First-principles data

When orthorhombic CsRb3Sr2Ca2As4 in Fmm2 (at 1.5 GPa) is calculated with r2SCAN0, the calculated band gap is 2.83 eV.

When orthorhombic La2O3 (lanthanum oxide) in Pbcn is calculated with HSE, the calculated band gap is 5.40 eV. When La2O3 (P-3m1) is measured, the band gap is 5.4 eV (single crystal, optical absorption edge).

We ran HISS+SOC on tetragonal Ta3In in P4/mmm (+2.4% biaxial strain in the (100) plane) and found that its calculated band gap is 0.00 eV.

When tetragonal NaHgSbO4 in I-4 is calculated with evGW0@r2SCAN, the calculated band gap is 3.07 eV.

We ran r²SCAN on rhombohedral KSr2O6I in R-3 (+0.75% biaxial strain in the (11-20) plane) and found that its calculated band gap is 3.54 eV.

When monoclinic InAu2Sb in Pm (+0.75% uniaxial strain along [010]) is calculated with vdW-DF3-opt1, the calculated band gap is 0.00 eV.

We ran r²SCAN on BaMgZnGa2 in I-4m2 (+1% uniaxial strain along [110]) and found that its calculated band gap is 0.00 eV.

We ran SCAN0 on rhombohedral LiSbSe2 in R-3m and found that its calculated band gap is 1.70 eV.

When Pb2GeO4 in P1 is calculated with LDA, the calculated band gap is 1.89 eV.

We ran HSE on tetragonal Zn3S2Te in I-4m2 (+3.6% biaxial strain in the (001) plane) and found that its calculated band gap is 2.21 eV.

When W5Cr in P4/mmm is calculated with AM05, the calculated band gap is 0.00 eV.

When monoclinic WCu4 in C2/m is calculated with HSE, the calculated band gap is 0.00 eV.

When orthorhombic TiRh2Si in Fmmm is calculated with HISS, the calculated band gap is 0.00 eV.

When rhombohedral SiP (silicon phosphide) in R3m (at 4 GPa) is calculated with HSE12s (remark: doubtful: so small a gap may close between the k-points), the calculated band gap is 0.02 eV. Experimentally, SiP (Cmc21) at ambient pressure has a band gap of 1.71 eV.

We ran DSH on monoclinic Cu2Al2S3Te in C2 and found that its calculated band gap is 2.91 eV.

When rhombohedral Sr2AsCl in R-3m is calculated with DD-PBE0, the calculated band gap is 2.41 eV.

We ran r2SCAN+rVV10 on trigonal ZrNi2As2 in P-3m1 and found that its calculated band gap is 0.00 eV.

We ran HSE on rhombohedral Sn2Cd3SSe4 in R3m (on the lattice of Sn2Ge3SSe4) (remark: doubtful) and found that its calculated band gap is 0.42 eV.

When orthorhombic RbSc2Cl7 in Cmmm (-3% biaxial strain in the (001) plane) is calculated with evGW@r2SCAN, the calculated band gap is 6.36 eV.

When monoclinic B4N2AsP in Pm is calculated with GFN1-xTB (tight binding), the calculated band gap is 1.52 eV.

We ran HSE on Zn2Sc2Zr in I4/mmm (on the lattice of Mg2Sc2Zr) and found that its calculated band gap is 0.00 eV.

We ran HSE12+SOC on tetragonal TaNb2Mo5 in I4/mmm (-1% biaxial strain in the (001) plane) and found that its calculated band gap is 0.00 eV.

We ran WC on tetragonal Zr4TiIn in P4/mmm and found that its calculated band gap is 0.00 eV.

We ran WC on orthorhombic ZrTaGa in Imma and found that its calculated band gap is 0.00 eV.

When ilmenite-type magnesium metagermanate (-3% uniaxial strain along [0001], other dimensions held) is calculated with HSE, the calculated band gap is 6.11 eV. Experimentally, unstrained MgGeO3 (Pbca) has an optical gap of 5.68 eV (polycrystal, 295 K, diffuse reflectance).

We ran r2SCAN0 on monoclinic In3GaSe3S in Cm and found that its calculated band gap is 2.20 eV.

We ran WC on orthorhombic AuP in Imma and found that its calculated band gap is 0.00 eV.

We ran OFR2 on rhombohedral Pb2AsI in R-3m and found that its calculated band gap is 0.00 eV.

When tetragonal LuCoC in P42/mmc is calculated with PBEsol+DMFT, the calculated band gap is 0.00 eV.

When monoclinic Ag3AlGa2O6 in C2/m (+2% uniaxial strain along [001], other dimensions held) is calculated with DD-r2SCANH, the calculated band gap is 2.64 eV.

We ran GGA-PBEsol on monoclinic MoP2 (molybdenum diphosphide) in C2/m and found that its calculated band gap is 0.00 eV. In the lab, MoP2 (orthorhombic Cmc21) shows a band gap of 0 eV (metallic, no gap).

When 2H-zinc sulfide (-0.8% uniaxial strain along [11-20]) is calculated with WC, the calculated band gap is 2.02 eV. When unstrained ZnS (2H, P63mc) is measured, the band gap is 3.91 eV (2 K, gap at Gamma).